Simulation summary

DFT-LDA run on InCu2Ag (space group F-43m), under 6 GPa finished: average DOS within approximately ±0.2 eV of the Fermi level = 0.262 states/eV per atom, average band velocity magnitude at EF = 12.99 10⁵ m/s
GGA-PBE run on ordered YIn0.5Ga0.5O3 (space group P-6m2), under 3 GPa finished: atomic volume = 13.4 Å^3/atom
GGA-PBEsol run on TiLaRbO4 (space group I4mm) finished: ΔEf = -2.97 eV atom⁻¹
AM05 run on ScSbS3, sheet finished: valence band maximum below the vacuum level = 5.93 eV
LDA+U run on MnSeO4 (space group Cmcm) finished: maximum site-projected spin moment = 4.489 μ_B [expt.: ordered moment 4.76 μB (α, NiSO4 type, for Mn, 5 K, neutron diffraction)]
r2SCAN+D3(BJ) run on K2Te (space group Fm-3m), at 1 GPa finished: calculated band gap = 2.81 eV
DFT-LDA run on V2C (space group P-3m1) finished: average DOS within approximately ±0.2 eV of the Fermi level = 0.543 states/eV per atom, average band velocity magnitude at EF = 2.042 10⁵ m/s
PET-OMat-S (machine-learned potential) run on Cd6HgTe7 (space group R3m), +3% uniaxial strain along [0001] finished: E_strained − E_unstrained = 5.009 meV atom⁻¹, uniaxial normal stress (compression negative) = 1.473 GPa
GGA-PBEsol run on Cu4ZrSrSi4 (space group P4mm) (remark: doubtful: it includes the strain energy of another functional's geometry) finished: ΔEf = -0.39 eV atom⁻¹
r²SCAN run on Fe3Sb4O6F6 (space group I-43m) finished: calculated Eg sampled on the k-grid (possibly larger than the full-zone gap, set to 0 when less than 0.1 eV) = 0.00 eV
GGA-PBE run on hexagonal LaCl3 (space group P63/m), (0001) plane strained biaxially by -2.4% finished: E_strained − E_unstrained = 4.329 meV atom⁻¹, average in-plane stress (tensile positive) = -0.988 GPa
GGA-PBE run on Ti5CoSb3 (space group P63/mcm) finished: maximum site-projected spin moment = 0.000 μ_B
GGA-PBEsol run on ordered Al0.2Sc0.8N (space group I4/m) finished: ΔEf = -1.87 eV atom⁻¹
GGA-PBE run on zircon-type VLuO4, ε_[001] = +4.5%, uniaxial finished: lowest q = 0 optical phonon frequency ν_opt (minus sign if imaginary) = 77.73 cm^-1
r2SCAN+rVV10 run on MoSeTe (space group P-6m2) finished: hole effective mass (harmonic mean over directions) = 0.958 mₑ
GGA-PBEsol run on ordered In0.5Al0.5Sb (space group P-4m2) finished: atomic volume = 31.8 Å^3/atom
SevenNet-0 (machine-learned potential) run on Rb2Sn2O5 (space group P4/mmm) finished: single-crystal elastic constant C44 = 32.45 GPa, Poisson's ratio (Hill) = 0.286, vL (polycrystal) = 4.887 km/s, S-wave velocity of the polycrystalline material = 2.677 km/s, Debye temperature ΘD from the average sound velocity = 345.9 K
GGA-PBEsol run on TaCu2KSe4 (space group Ama2), (010) plane strained biaxially by -2% finished: atomic volume = 24.2 Å^3/atom [expt.: unstrained TaCu2KSe4 (Ama2): volume 25.52 Å³/atom (diffraction)]
PBE+D3(BJ) run on BaS2 (space group Cmmm) finished: E − E(I4/mmm) = 0.18 meV atom⁻¹
GGA-PBEsol run on SnSi4C (space group Cm), (010) plane strained biaxially by -2.25% finished: average DOS within approximately ±0.4 eV of the Fermi level = 0.113 states/eV per atom
DFT-LDA run on AlB3N4 (space group Pmm2) finished: atomic volume = 9.7 Å^3/atom
WC run on Si2N2O (space group Cmc21) finished: hole effective mass (harmonic mean over directions) = 2.071 mₑ
PBEsol+D3(BJ)-ATM run on SiCO4 (space group Cmmm) finished: atomic volume = 7.3 Å^3/atom
SevenNet-0 (machine-learned potential) run on RuCo2Cu (space group Imm2), -4.5% uniaxial strain along [010], other dimensions held finished: E_strained − E_unstrained = 22.25 meV atom⁻¹, uniaxial normal stress (compression negative) = -14.15 GPa